[r²SCAN] MoN5W2 (P63/mmc) (remark: the magnetic order is undecided): largest atomic magnetic moment = 0.43 μ_B, magnetisation μ0M = 0.00 T, magnitude of the spin polarization at the Fermi level = 0.00 %
[r²SCAN] ordered Hf0.5Ti0.5CrMn (Imm2): formation energy = 0.0 eV atom⁻¹
[r²SCAN] Ba4CuN3 (P2/m): cell volume per atom = 27 Å3/atom
[r2SCAN+rVV10] MnNb3P4 (Pnnm): cell volume per atom = 16 Å3/atom
[r2SCAN+U+rVV10] Cr5LiO24Si8 (C2): cell volume per atom = 11 Å3/atom
[r²SCAN] Sc4Si3 (P-31m): magnetic moment = 0.0 μB/atom
[r²SCAN] CoMnRhSb (F-43m): largest atomic magnetic moment = 3.88 μ_B, magnetisation μ0M = 1.19 T, magnitude of the spin polarization at the Fermi level = 100 %, energy advantage of parallel spin alignment over the best alternative arrangement = 190 meV per magnetic atom [observed: CoMnRhSb (alloy, F-43m): saturation moment per atom = 1.375 μB (5 K, SQUID magnetometry)]
[r²SCAN] O4SrY2 (P-6): B0 = 114 GPa
[r²SCAN] Cu2GeO6Zr (P-1): magnetic moment = 0.0 μB/atom
[r2SCAN+rVV10] Li2Pd(OH)6 (P-3), (0001) surface: E_vac − E_VBM = 5.3 eV
[r2SCAN+rVV10] Al2S4Ti (Fd-3m): formation energy = -1.2 eV atom⁻¹
[r2SCAN+rVV10] O5Si2Sn (P4/mnc): magnetic moment = 0.0 μB/atom
[PBEsol] AsTi(10-12) surface (P63/mmc): E_vac − EF = 3.6 eV
[r2SCAN+rVV10] B3N3SSb2Te2 (P321): formation energy = -0.8 eV atom⁻¹
[G0W0 from r2SCAN] alpha-B2O3: min. Eg^dir (G0W0, r2SCAN start) = 10.56 eV, difference between the direct and fundamental band gaps (G0W0 from r2SCAN) = 0.26 eV
[r²SCAN] MnPdPt (I4/mmm): B0 = 177 GPa